DFT results

## NiAs-type chromium monoantimonide (space group P63/mmc), (10-10) plane strained biaxially by +1.2%
WC results
magnetic moment per atom: 1.39 μ_B/atom

## Ni2AlGe (space group Fm-3m), lattice fixed to that of Ni2MnGe
DFT (PBE) results
magnetic moment per atom: 0.00 μ_B/atom

## MnAu (space group C2/m), -1.5% biaxial (100) strain at constant perpendicular cell length
DFT (PBEsol) results
magnetic moment per atom: 0.00 μ_B/atom

## Ba3CoPtO6 (space group C2/c)
r2SCAN meta-GGA results
magnetic moment per atom: 0.27 μ_B/atom

## TiTaO4 (space group Cmmm)
DFT-LDA results
magnetic moment per atom: 0.00 μ_B/atom

## YTiAl2O6 (space group R3)
r2SCAN meta-GGA results
magnetic moment per atom: 0.10 μ_B/atom

## MnFePtPd (space group Cmmm)
DFT-LDA results
magnetic moment per atom: 1.77 μ_B/atom

## EuLu2O4 (space group Pnma)
PBE+U results
magnetic moment per atom: 1.00 μ_B/atom
expt.: saturation moment per atom = 1 μB (powder, in a saturating field, 1.8 K, SQUID magnetization to 5 T)

## MnSe (space group F-43m), spins ferromagnetic
DFT (PBE) results
magnetic moment per atom: 2.28 μ_B/atom

## MgMnC2O6 (space group R-3)
r2SCAN meta-GGA results
magnetic moment per atom: 0.50 μ_B/atom

## NiFe2Co (space group P-6m2)
DFT (PBE) results
magnetic moment per atom: 1.82 μ_B/atom

## PtPdNi2 (space group I4/mmm)
SCAN results
magnetic moment per atom: 0.65 μ_B/atom